First-principles data

formula & symmetry & case & theory & remark & result & measured \\
\hline
Li1 Ni4 O8 & Cm & - & r2SCAN & - & maximum on-site magnetic moment 0.85 μB; magnetization 0.00 T; lowest energy among non-FM spin configurations, referenced to FM -2 meV per magnetic atom & - \\
Co3 Ge1 & Pm3̄m & - & r2SCAN & - & average volume per atom 12 Å³/atom & - \\
Mg1 Na1 P1 & P4̄3m & - & an optimally tuned hybrid & - & calculated band gap Eg 3.0 eV & - \\
rubidium tetrabromoaurate(III) (RbAuBr₄) & P2₁/c & - & HSE06+D3 & - & calculated Eg^dir 2.59 eV; calculated energy gap including spin-orbit interaction 2.46 eV; crystal density 5.20 g/cm³; formation energy with respect to competing phases -30 meV/atom & RbAuBr4 (phase not stated): density 4.92 g/cm³ (pycnometry) \\
La1 Mn1 Ni4 & Cmmm & transition: Curie & PBE force theorem, Monte Carlo & - & force-theorem Curie point 339 K & - \\
Cr1 F6 K1 Ti1 & P4mm & - & r²SCAN+U & - & average volume per atom 15 Å³/atom & - \\
tolovkite (IrSbS) & P213 & - & r2SCAN & - & average volume per atom 19 Å³/atom & IrSbS (Pca21): volume 18.23 Å³/atom (diffraction) \\
Ge1 S3 Tl2 & P1̄ & - & HSE06 & - & calculated Eg^dir 2.43 eV & - \\
F6 Fe1 Mo1 Tl1 & I4̄m2 & - & r²SCAN+U & - & formation energy per atom -2.5 eV atom⁻¹ & - \\
Na3BO3 & R-3c & - & HSE06 & - & calculated Eg^dir 3.94 eV & - \\
Sc2Al & I4/mmm & no spin & r2SCAN & - & crystal density 3.05 g/cm³; cohesive energy Ec 4.20 eV atom⁻¹; density of states at the Fermi level 0.952 per eV per atom & - \\
Mn1 Ni1 Y1 & Pnma & - & r2SCAN & - & maximum on-site magnetic moment 3.70 μB; magnetization 0.83 T; absolute value of the spin polarization at EF 42 %; lowest energy among non-FM spin configurations, referenced to FM 5 meV per magnetic atom & - \\
Sc2RuH6 & Fm-3m & - & a learned potential, which relaxed it where DFT didn't & - & average atomic volume at the MLIP-relaxed geometry 8.22 Å³/atom; formation energy from geometry optimization with a machine learning interatomic potential alone -0.449 eV atom⁻¹; ΔE_hull from MLFF-only structural relaxation 59 meV/atom & - \\
Pb2 Rh1 & Cmce & - & r2SCAN & - & incompressibility 85 GPa & - \\
K2 Mn3 S4 & C2/m & - & r2SCAN & - & formation energy per atom -1.3 eV atom⁻¹ & - \\
La1 Mn1 N1 O1 & R3̄m & - & r2SCAN & - & crystal density 6.20 g/cm³; cohesive energy Ec 5.61 eV atom⁻¹ & - \\
Ag1 As3 Zn4 & R3̄m & - & PBE & - & average volume per atom 20 Å³/atom & - \\
gadolinium ditelluride (GdTe₂) & Cmcm & - & r2SCAN & - & average volume per atom 32 Å³/atom & - \\
RbScTiO4 & P21/m & - & r²SCAN+rVV10 & - & incompressibility 82 GPa & - \\
LaNiIr4 & Ima2 & - & r2SCAN & - & average volume per atom 17 Å³/atom & - \\
La1 Ru1 Si1 & P4/nmm & compare: unasked & PBE & - & PBE band gap 0.00 eV & - \\
Cs3Ni2I7 & Pmm2 & - & r²SCAN+rVV10 & - & crystal density 4.24 g/cm³; formation energy with respect to competing phases 67 meV/atom; cohesive energy Ec 2.86 eV atom⁻¹ & - \\
Ra5 Se1 Te4 & I4/m & - & r2SCAN & - & crystal density 6.16 g/cm³; formation energy with respect to competing phases 11 meV/atom; cohesive energy Ec 3.94 eV atom⁻¹ & - \\
magnesium metagermanate ilmenite & - & - & G0W0 with the Bethe-Salpeter equation (from r²SCAN) & estimated for the indirect exciton, with the direct one at 6.70 eV & calculated optical bandgap at the G0W0/BSE level 6.57 eV & MgGeO3 (Pbca): optical gap 5.68 eV (polycrystal, 295 K, diffuse reflectance) \\
C15 TaCo₂ & Fd3̄m & - & the calculation of magnetocrystalline anisotropy (cubic symmetry alone, to second order) & - & K (self-consistent r2SCAN+SOC) 0.00 MJ/m³; magnetocrystalline anisotropy energy (MAE) per magnetic atom from self-consistent r²SCAN calculations 0.000 meV; magnetic anisotropy field μ₀H_K calculated self-consistently with r²SCAN 0.0 T; theoretical maximum BH product from self-consistent r2SCAN calculations 0 kJ/m³; hardness parameter κ from self-consistent r2SCAN calculations 0.00 & - \\
Li1 Ni1 Sn1 & P6₃/mmc & - & a learned potential, on a structure that the potential relaxed and DFT didn't & - & volume after relaxation with a machine-learning interatomic potential instead of DFT 15.01 Å³/atom; E_f (MLIP energy and geometry, not DFT-relaxed) -0.354 eV atom⁻¹; MLP-predicted formation energy with respect to competing phases for a structure relaxed by the MLP only, without DFT 27 meV/atom & - \\
Cs1 Tc3 Te3 & P6₃/m & - & r²SCAN+rVV10 & the magnetic order is undecided & magnetic moment per atom 0.0 μB/atom & - \\
Lu1 O8 Rb1 W2 & I4̄ & - & HSE06 & - & calculated band gap Eg 5.1 eV & - \\
SrBeGe & P-6m2 & - & r2SCAN & - & crystal density 4.26 g/cm³; cohesive energy Ec 3.59 eV atom⁻¹; density of states at the Fermi level 0.32 per eV per atom & - \\
cesium fluoborate (CsBF₄) & P4₂/nmc & - & r2SCAN & - & average volume per atom 18 Å³/atom & CsBF4 (Pnma): volume 18.14 Å³/atom (diffraction) \\
Fe1 Mg1 O2 & I4₁/amd & - & PBE+U & - & maximum on-site magnetic moment 3.36 μB; magnetization 0.00 T; lowest energy among non-FM spin configurations, referenced to FM -23 meV per magnetic atom & - \\
Ag1 B2 Li1 O4 & P2₁ & - & r²SCAN+rVV10 & - & magnetic moment per atom 0.0 μB/atom & - \\